{"formula": "ZnCrO2 (zinc chromium oxide)", "sg": "Cmmm", "xc": "PBEsol", "volume [Å³ per atom]": 10.4}
{"formula": "Sb4 Te3", "sg": "R-3m", "xc": "rev-vdW-DF2", "volume [Å³ per atom]": 32.2, "experimental value": "volume 31.50 Å³/atom (293 K, diffraction)"}
{"formula": "Lu3CuO6 (lutetium copper oxide)", "sg": "P-1", "xc": "MACE-MPA-0 (machine-learned potential)", "volume [Å³ per atom]": 12.3}
{"formula": "U2Cu2In", "sg": "P4/mbm", "xc": "PBEsol", "remark": "not the ground state", "volume [Å³ per atom]": 19.3}
{"formula": "Pd6Si (palladium silicide)", "sg": "P4/mmm", "xc": "PBEsol", "volume [Å³ per atom]": 14.8}
{"formula": "Cs2 O8 S2 Sr1", "sg": "R-3m", "xc": "LDA", "volume [Å³ per atom]": 15.1}
{"formula": "intermetallic YLuBi", "sg": "P4/nmm", "xc": "PBEsol", "volume [Å³ per atom]": 27.6}
{"formula": "Se1 Te1 W1", "sg": "C2/m", "case": "C2/m chemical order, 55% hetero-pairs", "xc": "rev-vdW-DF2", "volume [Å³ per atom]": 23.2}
{"formula": "Sc4CuO7 (scandium copper oxide)", "sg": "C2/m", "xc": "HSE06", "volume [Å³ per atom]": 11.0}
{"formula": "intermetallic Sc2Ni9Ga", "sg": "P4/mmm", "case": "biaxial ε∥ = +2.4%, (001) plane", "xc": "HSEsol", "remark": "doubtful", "volume [Å³ per atom]": 11.9}
{"formula": "Sr5Ga5Sn", "sg": "P-6m2", "xc": "r²SCAN", "volume [Å³ per atom]": 27.6}
{"formula": "intermetallic Ti2Nb2WRu3", "sg": "P4/mmm", "xc": "MACE-MPA-0 (machine-learned potential)", "volume [Å³ per atom]": 15.7}
{"formula": "KInF3", "sg": "R3", "xc": "r²SCAN", "volume [Å³ per atom]": 18.9}
{"formula": "HfZrVSe6", "sg": "R3", "xc": "r²SCAN+D3(BJ)", "volume [Å³ per atom]": 23.4}
{"formula": "InAlN2 (indium aluminum nitride)", "sg": "Pca21", "xc": "r²SCAN", "volume [Å³ per atom]": 12.7}
{"formula": "Y3GaSe2 (yttrium gallium selenide)", "sg": "Immm", "case": "3 GPa", "xc": "PBEsol", "volume [Å³ per atom]": 22.7}